Computed values

rev-vdW-DF2 gives Cu replacing Pd (CuPd) (next to 8 Pd and 4 W) in tetragonal WPd7 (I4/mmm, #139) (dopant: Cu, 14.3%) an electronic density of states near the Fermi level (within about 0.4 eV) of 0.953 states/eV per atom.

PBEsol gives triclinic Pd4Au2Ag (P1, #1) an electronic density of states near the Fermi level (within about 0.4 eV) of 1.067 states/eV per atom.

PBEsol predicts that Mg replacing Co (MgCo) in trigonal Co2AlSi2 (P-3m1, #164) (1 out of 12) has an electronic density of states near the Fermi level (within about 0.4 eV) of 0.277 states/eV per atom.

WC gives hcp nickel (P6_3/mmc, #194) an electronic density of states near the Fermi level (within about 0.4 eV) of 1.648 states/eV per atom, a spin polarization P close to the Fermi level of -70.37 % and a maximum local spin moment of 0.609 μB. In experiments on Ni (Fm-3m), the ordered moment is 0.6 μB (for Ni, reduced to saturation at 0 K).

r2SCAN gives Cd replacing Pd (Cd_{Pd}) in cubic V2Pd (Fd-3m, #227) (1 out of 8) an electronic density of states near the Fermi level (within about 0.4 eV) of 0.893 states/eV per atom.

HSE03 predicts that monoclinic CuPdCo8Ni (Cm, #8) has an electronic density of states near the Fermi level (within about 0.4 eV) of 0.356 states/eV per atom, a spin polarization P close to the Fermi level of -38.29 % and a maximum local spin moment of 2.182 μB.

vdW-DF gives a neutral missing Au atom (VAu) (next to 8 Au and 4 Cu) in monoclinic Au5Ag2Cu (C2/m, #12) (32-atom simulation cell) an electronic density of states near the Fermi level (within about 0.4 eV) of 0.272 states/eV per atom.

MS0 predicts that monoclinic Zr2Pt2Te2SSe5 (Pm, #6) has an electronic density of states near the Fermi level (within about 0.4 eV) of 0.149 states/eV per atom.

r2SCAN predicts that Pd replacing Ti (PdTi) in HfGa2-type TiAl2 (1 out of 8) has an electronic density of states near the Fermi level (within about 0.4 eV) of 0.430 states/eV per atom.

r2SCAN gives Pb substituting for Ge in V5BGe3 (P63/mcm) (16.7% Pb) an electronic density of states near the Fermi level (within about 0.4 eV) of 0.729 states/eV per atom.

vdW-DF2 gives trigonal Y3PdAl5 (P31m, #157) an electronic density of states near the Fermi level (within about 0.4 eV) of 0.360 states/eV per atom.

BEEF-vdW gives HfRh4Zn2Al (P4/mmm) an electronic density of states near the Fermi level (within about 0.4 eV) of 0.261 states/eV per atom.

r2SCAN gives neutral As on the Pd site (AsPd) (12-fold site) in tetragonal PtPd5As (P4/mmm, #123) (28-atom simulation cell) an electronic density of states near the Fermi level (within about 0.4 eV) of 0.625 states/eV per atom.

rSCAN gives NbMoAs4 (P2/m) an electronic density of states near the Fermi level (within about 0.4 eV) of 0.340 states/eV per atom.

r2SCAN gives As replacing N (AsN) (site 3 of 4) in monoclinic In5GaN4Sb2 (Cm, #8) (dopant: As, 8.33%) an electronic density of states near the Fermi level (within about 0.4 eV) of 0.126 states/eV per atom.

rev-vdW-DF2 gives As replacing Te (AsTe) (site 1 of 4) in trigonal TiMoTe4 (P-3m1, #164) (1 out of 24) an electronic density of states near the Fermi level (within about 0.4 eV) of 0.428 states/eV per atom.